rev-vdW-DF2 gives Nb2Se (space group P4/nmm) (+1% biaxial strain in the (001) plane) a calculated band gap of 0.00 eV. DFT (r2SCAN) predicts that Al₂As₃In₄N₃ (space group P3m1) has an average volume per atom of 19.7 Å³/atom. DFT-LDA gives BaZn2As2 (space group P-3m1) (+2% biaxial strain in the (0001) plane) (remark: doubtful: the gap is so narrow that the bands may be crossed or inverted) a calculated band gap of 0.08 eV. Measurements on unstrained BaZn2As2 (tetragonal ThCr2Si2-type (beta), I4/mmm) find a band gap of 0.23 eV (ceramic, four-probe dc conductivity). PET-OMat-S (machine-learned potential) gives AlPt₅ (space group Cmmm) a lowest optical phonon frequency at Γ (imaginary shown as negative) of 82.25 cm-1. DFT (PBEsol) predicts that Br₄CaK₂ (space group I4/mmm) (on the lattice of Rb2CaBr4) has a calculated band gap of 3.88 eV. DFT-LDA gives Au₃In₃S₃SeTe₂ (space group Cm) (remark: doubtful: it includes the strain energy of another functional's geometry) a ΔHf of -0.20 eV per atom. HISS predicts that GeOs₂PY (space group I4mm) has a density of electronic states g(E) within roughly 0.2 eV on either side of the Fermi level of 0.270 states/eV per atom. DFT-LDA gives Al₃Hf₂Mn₄ (space group P-3m1) (spins ferromagnetic) a density of electronic states g(E) within roughly 0.4 eV on either side of the Fermi level of 0.841 states/eV per atom, a degree of spin polarisation around EF of -47.86 % and a largest local spin magnetic moment μ_spin of 1.200 μ_B.